Simulation summary

When Rb2PtS2 (space group Immm, No. 71) is calculated with WC, the calculated energy gap is 1.1 eV. We ran HISS on Mg2CdSc6In3 (space group C2/m, No. 12) (+1.2% isotropic strain within the (100) plane) and found that its calculated energy gap is 0.0 eV. We ran B1WC on Ba2ZrGeO6 (space group P4/mmm, No. 123) and found that its calculated energy gap is 3.3 eV. We ran DD-RSH-CAM on cubic strontium fluoride and found that its calculated energy gap is 12.9 eV. We ran DFT-PBEsol on w-boron arsenide and found that its calculated energy gap is 1.0 eV. In the lab, BAs (zincblende, F-43m) shows a band gap of 1.83 eV (single crystal, UV-Vis transmission). When Mg2Y3Sc (space group P4/mmm) is calculated with optB86b-vdW, the calculated energy gap is 0.0 eV. When CuAgCdGeS2Te2 (space group C2, No. 5) is calculated with HISS, the calculated energy gap is 1.1 eV. When MnHfN2 (space group P3m1, No. 156) is calculated with LDA+SOC, the calculated energy gap is 0.0 eV. We ran LDA+SOC on Hf3SSe4Te (space group P3m1, No. 156) (-0.5% [11-20] uniaxial strain) and found that its calculated energy gap is 0.0 eV. We ran RS-DDH on beryllium hydride (space group I-42d, No. 122) (uniaxial ε_[100] = -3.6%, ε⊥ = 0) and found that its calculated energy gap is 6.8 eV. We ran HSE06+D3(BJ) on TaPt2Se5Te (space group Cm) and found that its calculated energy gap is 0.0 eV. We ran HISS+SOC on BeZnIBr3 (space group P1, No. 1) and found that its calculated energy gap is 5.3 eV.